{"formula": "Zn2Ga", "sg": "I4/mmm, #139", "case": "neutral antisite zinc on the gallium sublattice, 27 atoms per supercell", "xc": "DFT (PBEsol)", "average DOS within approximately ±0.4 eV of the Fermi level [states/eV per atom]": 0.245}
{"formula": "Ag6Cu", "sg": "R-3, #148", "case": "(11-20) facet, d_slab = 11.2 Å", "xc": "DFT (r2SCAN)", "calculated VBM–CBM gap [eV]": 0.00}
{"formula": "Ni2B", "sg": "I4/mcm, #140", "xc": "DFT (PBEsol)", "calculated VBM–CBM gap [eV]": 0.00, "measured": "band gap = 0 eV (metallic, no gap)"}
{"formula": "MgTaPt2", "case": "(110)-oriented film, roughly 12 angstroms thick", "xc": "HISS", "E_vac − EF [eV]": 4.52}
{"formula": "Y10Ga3Bi3", "sg": "P-62m, #189", "case": "zirconium dopant on an yttrium site (next to 3 Bi, 2 Ga and 10 Y), 1-in-20 replacement", "xc": "SevenNet-0 (machine-learned potential)", "ΔE_sub [eV]": 0.70}
{"formula": "Mg4BeZnS4Se2", "sg": "Amm2, #38", "xc": "DFT (PBEsol)", "remark": "doubtful", "hole effective mass (harmonic mean over directions) [m_e]": 0.561}
{"formula": "ordered PbS0.25Se0.25Te0.5", "sg": "Cm, #8", "xc": "hybrid DFT (HSE06)", "calculated minimum vertical band gap [eV]": 0.911}
{"formula": "Y3CuO6", "sg": "P-1, #2", "case": "lutetium dopant on an yttrium site (6-fold site), 1-in-9 replacement", "xc": "DFT (PBEsol)", "ΔE_sub [eV]": 0.16}
{"formula": "double perovskite Sr2AlTaO6", "sg": "Fm-3m, #225", "case": "lead dopant on a tantalum site, 1-in-4 replacement", "xc": "DFT (PBEsol)", "ΔE_sub [eV]": 10.12}
{"formula": "La4CuZn", "sg": "P4/mmm", "case": "neutral Cu-on-Zn antisite, 24-atom cell", "xc": "DFT (PBEsol)", "average DOS within approximately ±0.4 eV of the Fermi level [states/eV per atom]": 1.185}
{"formula": "ordered In0.5Ga0.5Sb", "sg": "I-42d, #122", "case": "silicon dopant on an indium site, 1-in-8 replacement", "xc": "r2SCAN+rVV10", "remark": "doubtful", "ΔE_sub [eV]": 1.50}
{"formula": "ordered In0.25Ga0.75Se0.75S0.25", "case": "silicon dopant on a gallium site (next to 1 In, 1 S and 2 Se) in a sheet, 1-in-12 replacement", "xc": "optPBE-vdW", "remark": "doubtful", "E_vac − EF [eV]": 4.13}
{"formula": "CaPdCuGa", "sg": "R3m, #160", "case": "neutral antisite calcium on the palladium sublattice, relative to the pure elements, supercell of 32 atoms", "xc": "PET-OMat-S (machine-learned potential)", "formation energy E_f [eV]": 1.49}
{"formula": "SnTe", "sg": "Pnma, #62", "xc": "r2SCAN+rVV10", "length of lattice vector a [angstrom]": 12.23, "cell length b [angstrom]": 4.420, "unit-cell parameter c [angstrom]": 4.769}
{"formula": "PbF3", "sg": "Fm-3m, #225", "case": "(001) facet, d_slab = 4.5 Å", "xc": "hybrid DFT (HSE06)", "calculated minimum vertical band gap [eV]": 5.182}
{"formula": "BaAg2F12", "sg": "P-4m2, #115", "xc": "PET-MAD-S 1.6+D3(BJ) (machine-learned potential)", "C44 [GPa]": 9.58, "highest zone-center phonon frequency of the computed cell [cm-1]": 617.6, "Poisson's ratio (Voigt–Reuss–Hill average)": 0.322}
{"formula": "SrCa3Se4", "sg": "Pm-3m", "xc": "GW (G₀W₀@PBE)", "calculated VBM–CBM gap [eV]": 3.49}
{"formula": "Ta5Nb3N12", "sg": "Pm", "xc": "DFT (PBEsol)", "formation energy from the elements [eV per atom]": -1.18}
{"formula": "La3BiS2", "sg": "P-3m1, #164", "case": "(11-20) facet, d_slab = 8.6 Å", "xc": "hybrid DFT (HSE06)", "remark": "doubtful: it includes the strain energy of another functional's geometry", "surface energy per unit area [J/m^2]": 0.90}
{"formula": "ordered Hf0.5Ti0.5SSe", "sg": "Pm, #6", "case": "2D slab, 3-layer", "xc": "DFT (LDA)", "average DOS within approximately ±0.2 eV of the Fermi level [states/eV per atom]": 0.127}
{"formula": "ordered In0.75Ga0.25Se0.75S0.25", "case": "zinc dopant on a gallium site in a sheet, 1-in-4 replacement", "xc": "hybrid DFT (HSE06)", "calculated maximum bandgap in the neighbourhood of the Fermi energy [eV]": 1.293, "calculated energy gap between occupied and unoccupied states [eV]": 0.829, "total spin magnetic moment of the cell [μ_B]": 1, "maximum atom-resolved spin moment [μ_B]": 0.147}
{"formula": "monoclinic CaGe2O5", "case": "cobalt dopant on a calcium site, 1-in-4 replacement", "xc": "hybrid DFT (HSE06)", "length of lattice vector a [angstrom]": 6.547, "cell length b [angstrom]": 8.697, "unit-cell parameter c [angstrom]": 6.921, "average bond length at the dopant site (7 nearest neighbors) [angstrom]": 2.313, "change in cell volume per atom [%]": -1.650}
{"formula": "TaTe5", "sg": "Cmcm, #63", "case": "neutral tellurium vacancy (6-fold site), 36-atom simulation cell, Ta-rich chemical potentials", "xc": "PET-OMat-S (machine-learned potential)", "remark": "doubtful: it includes the strain energy of another functional's geometry", "formation energy E_f [eV]": 0.18}
{"formula": "ordered Zr0.25Ti0.75V2", "sg": "P3m1, #156", "case": "iron dopant on a vanadium site (site 1 of 4), 1-in-24 replacement", "xc": "r2SCAN+rVV10", "ΔE_sub [eV]": -0.90}
{"formula": "MnGa3", "sg": "P42/mnm, #136", "xc": "MACE-MPA-0 (machine-learned potential)", "Voigt–Reuss–Hill shear modulus [GPa]": 44.09, "E_Hill [GPa]": 112.8, "C11 [GPa]": 125.2, "C12 [GPa]": 52.37, "C13 [GPa]": 70.53, "C33 [GPa]": 131.1}
{"formula": "AsP", "sg": "P21/m, #11", "case": "2D slab, 1L", "xc": "HSE06+D3(BJ)", "ionization potential (IP) [eV]": 6.03}
{"formula": "CaAuAl2", "sg": "Cmcm", "xc": "HSEsol", "average DOS within approximately ±0.2 eV of the Fermi level [states/eV per atom]": 0.251}
{"formula": "KNaPH", "sg": "P3m1, #156", "case": "(11-20) facet, d_slab = 12.4 Å", "xc": "DFT (PBEsol)", "ionization potential (IP) [eV]": 2.89}
{"formula": "TiCo5", "sg": "Cmmm, #65", "case": "(100) facet, d_slab = 3.5 Å", "xc": "DFT (PBEsol)", "remark": "doubtful", "surface energy per unit area [J/m^2]": 2.84}
{"formula": "Nb5In", "sg": "P4/mmm, #123", "xc": "PET-OMAD-S (machine-learned potential)", "C44 [GPa]": 32.81, "Poisson's ratio (Voigt–Reuss–Hill average)": 0.381, "isotropic aggregate VP [km s⁻¹]": 4.625, "transverse acoustic velocity vT in polycrystalline form [km s⁻¹]": 2.031, "Debye characteristic temperature from elastic data [K]": 259.6}
{"formula": "ZrCu6Ga6", "sg": "C2/m, #12", "case": "neutral copper vacancy (site 1 of 2), 26 atoms per supercell", "xc": "DFT (r2SCAN)", "mean outward relaxation of the nearest neighbours around the defect [angstrom]": -0.061, "maximum host-atom displacement Δr_max [angstrom]": 0.132}
{"formula": "NbN", "sg": "Pm-3m", "xc": "SOGGA", "cell volume per atom [Å³ per atom]": 12.4, "measured": "NbN (Fm-3m): volume = 10.47 Å³/atom (diffraction)"}